First-principles data

RbSnInBr4Cl2 (C2), -2.4% (001) biaxial strain, out-of-plane dimension fixed / PBEsol / lowest Γ-point phonon frequency excluding acoustic modes (imaginary reported as negative) -27.12 cm^-1 / orientationally averaged electronic relative permittivity εr,∞ 3.524 / direction-averaged n(0) 1.877
ScNbO4 (scandium niobate) (Cmc21) / HSE06 / electron effective mass 1.42 m_e
NO2 (nitrogen dioxide) (P-1), P = 8 GPa / HSE06+D3 / calculated minimum direct band gap 3.749 eV
InGa3AlP5 (R3m), on the lattice of InGa3AlAs5 / HSE06 (remark: without LO-TO splitting) / highest optical phonon frequency at Γ 406 cm^-1
Cs2SnHgBr6 (R-3), +3.6% (0001) biaxial strain / optB88-vdW / calculated energy gap 0.37 eV
La2CN2O2 (P-3m1) / optB88-vdW+U / calculated energy gap 3.73 eV
Mg4CdZnSe6 (P2/m) / HSE06 / calculated energy gap 1.53 eV
CdI2-type hafnium disulphide / r²SCAN+D3(BJ) (remark: doubtful) / κL along the c axis at 300 K 2.726 W/m·K
2H β-gallium(II) selenide / PBEsol+D3(BJ) / average volume per atom 23.2 Å3/atom; vs expt.: volume = 24.13 Å³/atom (diffraction)
LiHg2TlSe2O2 (C2) / PBEsol / average volume per atom 20.4 Å3/atom
YSc2AlN4 (R3m) / PBEsol / a 3.174 angstrom / cell parameter along the c axis 30.84 angstrom / D_calc 4.848 g/cm³ / average nearest-neighbour interatomic distance 2.214 angstrom
Sr2SbI (R-3m) / HSE06 / ΔEf -1.52 eV atom⁻¹
K2Ti2F4BrCl3 (I4mm) / SevenNet-0 (machine-learned potential) / Hill shear modulus 19.75 GPa / isotropic Young's modulus in the Voigt–Reuss–Hill (VRH) scheme 51.23 GPa / largest normal-mode wavenumber at the simulation cell's Brillouin-zone center 421.4 cm^-1 / alloy formation enthalpy from the P4/mmm parent compounds KTiF2Cl2 and KTiF2Br2 0.068 meV per atom / polycrystalline Poisson's ratio ν (Hill average) 0.296 / longitudinal sound speed in the polycrystalline material 5.011 km s⁻¹
SrEuCu2As2 (P-3m1), constrained to the SrCaCu2As2 lattice / PET-OMat-S (machine-learned potential) (remark: without LO-TO splitting) / highest optical phonon frequency at Γ 211 cm^-1
Hf2ZrPt (P4/mmm) / PBEsol / C13 110.2 GPa / C33 158.7 GPa / C44 83.58 GPa / direction-averaged Drude plasma frequency 4.319 eV / ωp (basal plane) 4.598 eV / intraband plasma frequency ωp (E ∥ c) 3.700 eV
wolframite-type magnesium molybdate (P2/c), -1.2% (001) biaxial strain / PBEsol / low-frequency dielectric constant 15.2; vs expt.: unstrained MgMoO4 (C2/m): static permittivity = 7.07 (ceramic, microwave frequency)
CsCN (Pmmn) / r²SCAN+D3(BJ)-ATM / calculated energy gap 5.35 eV
InGaAlSb3 (C2221) / r²SCAN+D4 (remark: doubtful: it includes the strain energy of another functional's geometry) / ΔEf -0.22 eV atom⁻¹
HfZrNb2Ge2 (I4mm) / r²SCAN+SOC / average volume per atom 18.4 Å3/atom
In4Al2NSb3As2 (Pm) / r2SCAN / mean bond length at the Sb site for 4-fold coordination 2.758 angstrom / mean bond length at the As site for 4-fold coordination 2.566 angstrom
Hf2PdIn (P4/mmm) / r2SCAN / density of states N(E) averaged over approximately EF ± 0.2 eV 0.716 states/eV per atom / Fermi velocity averaged over the Fermi surface 4.091 10⁵ m/s / direction-averaged Drude plasma frequency 4.560 eV / ωp (basal plane) 4.439 eV / intraband plasma frequency ωp (E ∥ c) 4.793 eV / direction-averaged ρλ 12.30 10⁻¹⁶ Ω m²
alpha-lithia, under uniaxial strain of +0.5% in the [001] direction / PET-MAD-S 1.6 (machine-learned potential) / average volume per atom 8.0 Å3/atom; vs expt.: unstrained Li2O (Fm-3m): volume = 8.18 Å³/atom (diffraction)
CaRh3Ga2 (P6/mmm), constrained to the LaRh3Ga2 lattice / PBEsol / direction-averaged Drude plasma frequency 5.162 eV / ωp (basal plane) 3.417 eV / intraband plasma frequency ωp (E ∥ c) 7.521 eV / direction-averaged ρλ 11.67 10⁻¹⁶ Ω m² / resistivity–mean free path product in the basal plane 21.02 10⁻¹⁶ Ω m² / bulk resistivity × MFP, c direction 6.174 10⁻¹⁶ Ω m²
Ag3Pd (I4/mmm) / HSE06 / calculated energy gap 0.00 eV